Calculated properties

| crystal | symmetry | system | functional | remark | computed band gap [eV] | measured |
|---|---|---|---|---|---|---|
| Rb2CaMgSb2 | P-4m2, No. 115 | +1% axial strain in the [001] direction | hybrid DFT (HSE06) | - | 1.75 | - |
| LaNiO6Br | P312, No. 149 | ↑↑↓ spin order | hybrid DFT (HSE06) | - | 2.03 | - |
| vanadium dioxide | I4_1/amd, No. 141 | - | DFT (r2SCAN) | - | 0.00 | VO2 (monoclinic): band gap = 0.6 eV (semiconducting phase, approximate value) |
| MoAlO2 | R-3m, No. 166 | at a pressure of 4 GPa | hybrid DFT (HSE06) | - | 0.00 | - |
| C6H12N2S4 | P-1, No. 2 | - | HISS | - | 1.56 | - |
| Cd6TiO8 | Fm-3m, No. 225 | - | TM | - | 0.31 | - |
| NS2 | P-1 | at 4.5 GPa | HSE06+D3 | - | 1.99 | - |
| manganese monogermanide | Pm-3m, No. 221 | - | SCAN | - | 0.00 | MnGe (P213): band gap = 0 eV (a metal, no gap) |
| CrAu2 | I4/mmm, No. 139 | - | DFT (r2SCAN) | - | 0.00 | - |
| delafossite cuprous aluminate | R-3m, No. 166 | -1% axial strain in the [0001] direction | r2SCAN0 | - | 4.60 | - |
| In3GaTe2Se2 | R3m, No. 160 | under biaxial strain of +2.4% in the (0001) plane | rev-vdW-DF2 | - | 0.19 | - |
| Al4Se4BrClI2 | P1, No. 1 | - | B3LYP | - | 3.32 | - |
| HfZr3Sb2P2 | P3m1, No. 156 | under biaxial strain of -1.5% in the (10-10) plane | hybrid DFT (HSE06) | - | 0.00 | - |
| In2AlP2As | Cm, No. 8 | - | evGW0@r2SCAN | - | 1.81 | - |
| KTlCdSnSe4 | I222 | - | OFR2 | - | 1.94 | - |
| Nb2V3Fe | R-3m, No. 166 | under biaxial strain of +1.6% in the (0001) plane | revTPSS | - | 0.00 | - |
| B2SbAs | Cm, No. 8 | Cm-ordered, unlike-pair fraction 50% | evGW0@PBEsol | - | 1.16 | - |
| LaTaN2O | Fmmm | +1.5% biaxial strain in the (100) plane, other dimensions held | DFT (r2SCAN) | - | 1.04 | unstrained LaTaN2O (phase not stated): optical gap = 2.0 eV (powder, diffuse reflectance onset) |
| Zr6FeIn5 | Immm, No. 71 | - | hybrid DFT (HSE06) | - | 0.00 | - |
| KNbO3 | P4mm | +2% biaxial strain in the (110) plane, other dimensions held | hybrid DFT (HSE06) | - | 2.88 | - |
| C10H10O4S2 | P-1, No. 2 | - | TPSSh | - | 3.73 | - |
| Mg3LuAl2N3O3 | C2/m, No. 12 | - | HISS | - | 4.95 | - |
| MoCrGaC | P-3m1, No. 164 | - | hybrid DFT (HSE06) | - | 0.00 | - |
| VNi3 | P6_3/mmc, No. 194 | fixed VCu3 cell | DFT (r2SCAN) | - | 0.00 | - |
| MnAlB | C2/m | - | HISS | - | 0.96 | - |
| carbon dioxide | Pnma, No. 62 | - | DD-r2SCANH | - | 12.05 | - |
| PbAu2SiS4 | I222, No. 23 | - | hybrid DFT (HSE06) | - | 2.34 | - |
| rosiaite-type manganese antimonate | - | - | DFT (LDA) | - | 0.00 | MnSb2O6 (P321): band gap = 1.78 eV (nanostructure, photoacoustic spectroscopy) |
| Sn2Pb2SSe3 | P3m1, No. 156 | - | DFT (r2SCAN) | - | 1.11 | - |
| In2Ga5As7 | R3m, No. 160 | - | hybrid DFT (HSE06) | - | 0.68 | - |
| chalcopyrite cadmium tin phosphide | I-42d, No. 122 | under biaxial strain of +1.5% in the (001) plane | hybrid DFT (HSE06) | - | 1.08 | unstrained CdSnP2 (I-42d): band gap = 1.14 eV |
| FeBiO4 | I4_1/a, No. 88 | at a pressure of 3 GPa | hybrid DFT (HSE06) | doubtful: the run may have ended in a false, metastable or unconverged electronic or spin state | 0.00 | - |